Computed values

## LuAg2In (space group Fm-3m)
DFT (PBE) results
ΔEf: -0.3 eV per atom

## InF3 (indium(III) fluoride) (space group Fm-3m, cubic)
SevenNet-l3i5 (machine-learned potential) results
ΔEf: -2.0 eV per atom
observed: InF3 (R-3c): formation enthalpy -1189 kJ/mol

## In2GaAlO4 (space group P312)
optB88-vdW results
remark: doubtful: it includes the strain energy of another functional's geometry
ΔEf: -2.0 eV per atom

## Sn3Cd3SeS2Te3 (space group Cm)
rev-vdW-DF2 results
remark: doubtful: it includes the strain energy of another functional's geometry
ΔEf: -0.4 eV per atom

## Ge4Mn2Ni4Sm (space group I-42m, tetragonal)
DFT (PBE) results
ΔEf: -0.3 eV per atom

## ordered MgS0.5Se0.5 (space group R-3m, rhombohedral)
PET-OMAD-S (machine-learned potential) results
ΔEf: -1.4 eV per atom

## ordered Zn0.875Mg0.125 (space group P-6m2, hexagonal)
PET-OMat-S (machine-learned potential) results
ΔEf: 0.0 eV per atom

## AuH3Hg (space group Pm-3m, cubic)
DFT (PBE) results
remark: doubtful: it includes the strain energy of another functional's geometry
ΔEf: 0.9 eV per atom

## AgF6MnRb2 (space group Fm-3m, cubic)
DFT (PBEsol) results
ΔEf: -2.3 eV per atom

## CNTaTi (space group P3m1, trigonal)
PET-OMAD-S (machine-learned potential) results
ΔEf: -1.0 eV per atom

## YAg (space group Cmcm)
DFT (PBEsol) results
ΔEf: -0.3 eV per atom
observed: YAg (Pm-3m): formation enthalpy -53.6 kJ/mol

## AgAlS2 (silver aluminium sulfide) (space group Pm, monoclinic)
DFT (PBEsol) results
ΔEf: -0.3 eV per atom

## HfCo3 (space group R-3m)
DFT (r2SCAN) results
ΔEf: -0.1 eV per atom

## Zr3Si3N8 (space group Pm)
PET-OMat-S (machine-learned potential) results
ΔEf: -1.1 eV per atom

## ordered Si0.5Sn0.5 (space group Fm-3m, cubic)
SevenNet-l3i5 (machine-learned potential) results
ΔEf: 0.3 eV per atom

## ordered MgS0.875Se0.125 (space group P3m1, trigonal)
DFT (LDA) results
ΔEf: -1.5 eV per atom

## Ta4VC5 (space group R-3m)
DFT (PBE) results
remark: doubtful: it includes the strain energy of another functional's geometry
ΔEf: -0.6 eV per atom

## Cs2SnGeBr6 (space group P4/mmm)
DFT (PBEsol) results
ΔEf: -1.3 eV per atom

## CoHfPtSi2 (space group I-4m2, tetragonal)
DFT (PBE) results
ΔEf: -0.7 eV per atom

## 2H-calcium digermanide
DFT (PBEsol) results
ΔEf: -0.5 eV per atom

## GeSb2Se4 (space group R3m, rhombohedral)
rev-vdW-DF2 results
ΔEf: -0.2 eV per atom

## LaNbO4 (lanthanum niobate) (space group P-4m2, tetragonal)
DFT (PBEsol) results
ΔEf: -2.9 eV per atom

## FeSbO4 (iron(III) antimonate) (space group F222, orthorhombic)
DFT (PBEsol) results
remark: doubtful: it includes the strain energy of another functional's geometry
ΔEf: -1.2 eV per atom

## ordered PtSSe0.5Te0.5 (space group Cm, monoclinic)
DFT (PBE) results
remark: doubtful: it includes the strain energy of another functional's geometry
ΔEf: -0.3 eV per atom

## CdS3Se3Zn5 (space group Cm, monoclinic)
PW91 results
remark: doubtful: it includes the strain energy of another functional's geometry
ΔEf: -0.7 eV per atom

## Bi2Br2GeZr, 2D form
DFT (PBEsol) results
ΔEf: -0.4 eV per atom

## Sn2STe (space group P4/mmm)
rSCAN results
ΔEf: -0.2 eV per atom

## BiLi2NbSe6 (space group P4/m, tetragonal)
PET-OMat-S (machine-learned potential) results
ΔEf: -0.4 eV per atom

## GaLuO4Sr (space group I4mm, tetragonal)
MACE-MPA-0 (machine-learned potential) results
ΔEf: -2.8 eV per atom

## 3R-tantalum diselenide, started as R3m (form 1)
PBE+D3(BJ) results
ΔEf: -0.8 eV per atom

## HfO6SrTi2 (space group P4/mmm, tetragonal)
DFT (r2SCAN) results
ΔEf: -3.0 eV per atom

## Ba2O6PbSn (space group P4/mmm, tetragonal)
SevenNet-0 (machine-learned potential) results
ΔEf: -2.0 eV per atom